Simulation summary

CuBi3O6 in #10 was studied in DFT (r2SCAN), where its bulk elastic modulus equals 93 GPa.
H2SO4 in #15 was studied in r²SCAN+rVV10, where its bulk elastic modulus equals 19 GPa.
Within DFT (r2SCAN), Al2Au4MgLa in #166 is found to have a bulk elastic modulus of 99 GPa.
Pt3CoSe8 in #166 was studied in r²SCAN+rVV10, where its bulk elastic modulus equals 54 GPa.
Within DFT (r2SCAN), Ga3RuSc2 in #166 is found to have a bulk elastic modulus of 126 GPa.
Within DFT (r2SCAN), GaPd4Ca2Si3 in #115 is found to have a bulk elastic modulus of 112 GPa.
Sr2DySbO6 in P21/c was studied in DFT (r2SCAN), where its bulk elastic modulus equals 147 GPa.
Within r²SCAN+rVV10, AuRbCl4 in #15 is found to have a bulk elastic modulus of 16 GPa.
Measurements on GaCuSe2 (chalcopyrite, I-42d) find a bulk modulus of 71 GPa. GaCuSe2 in #156 was studied in DFT (r2SCAN), where its bulk elastic modulus equals 64 GPa.
As measured, FeLiO2 (disordered rock salt, Fm-3m) has a bulk modulus of 152.8 GPa (300 K, synchrotron powder XRD). FeLiO2 in #33 was studied in r²SCAN+U, where its bulk elastic modulus equals 88 GPa.
Y2Rh12P7 in P-3 was studied in DFT (r2SCAN), where its bulk elastic modulus equals 213 GPa.
MnAu4Zn3 in I4/mmm was studied in DFT (r2SCAN), where its bulk elastic modulus equals 131 GPa.
Ni4Sb3Te5 in #146 was studied in DFT (r2SCAN), where its bulk elastic modulus equals 84 GPa.
ZrNH3F4 in #2 was studied in r²SCAN+rVV10, where its bulk elastic modulus equals 41 GPa.
YMnO4 in I41/amd was studied in r²SCAN+U, where its bulk elastic modulus equals 136 GPa.
LaGa2Al in C2/m was studied in DFT (r2SCAN), where its bulk elastic modulus equals 76 GPa.
Within DFT (r2SCAN), RbLuS2O8 in #13 is found to have a bulk elastic modulus of 37 GPa.
Within DFT (r2SCAN), Rh4Mg3Si in #139 is found to have a bulk elastic modulus of 157 GPa.
GdSiO in #166 was studied in DFT (r2SCAN), where its bulk elastic modulus equals 109 GPa.
Within r²SCAN+rVV10, CuCsSe4 in #19 is found to have a bulk elastic modulus of 19 GPa.
Within DFT (r2SCAN), PdEu in #63 is found to have a bulk elastic modulus of 55 GPa.
Rh6La2B in #225 was studied in DFT (r2SCAN), where its bulk elastic modulus equals 164 GPa.
Al3Ga2ZnTa2 in #115 was studied in DFT (r2SCAN), where its bulk elastic modulus equals 141 GPa.
Within DFT (r2SCAN), SnRu4Hf3 in #47 is found to have a bulk elastic modulus of 211 GPa.
Mg3Ca7 in #12 was studied in DFT (r2SCAN), where its bulk elastic modulus equals 21 GPa.
Within r²SCAN+U, ordered Ga0.5Al0.5VO3 in #146 is found to have a bulk elastic modulus of 229 GPa.
Co2AuSn4 in R-3m was studied in DFT (r2SCAN), where its bulk elastic modulus equals 112 GPa.
In2HgSe4 in #82 was studied in r²SCAN+rVV10, where its bulk elastic modulus equals 34 GPa.
Co3Ni4Pd in C2/m was studied in DFT (r2SCAN), where its bulk elastic modulus equals 206 GPa.
Within DFT (r2SCAN), Zr5Ti7O24 in Pc is found to have a bulk elastic modulus of 177 GPa.
Within DFT (r2SCAN), Pt2NiCa2 in #71 is found to have a bulk elastic modulus of 98 GPa.
AuRhY2C in #123 was studied in DFT (r2SCAN), where its bulk elastic modulus equals 123 GPa.